Calculated properties

| crystal | space group | method | volume [Å³/atom] | expt. |
|---|---|---|---|---|
| C7H6O2S5 | P21 | r2SCAN+rVV10 | 12.5 | volume = 13.07 Å³/atom (293 K, diffraction) |
| Mn2P2Y | I4/mmm | r2SCAN | 16.1 | - |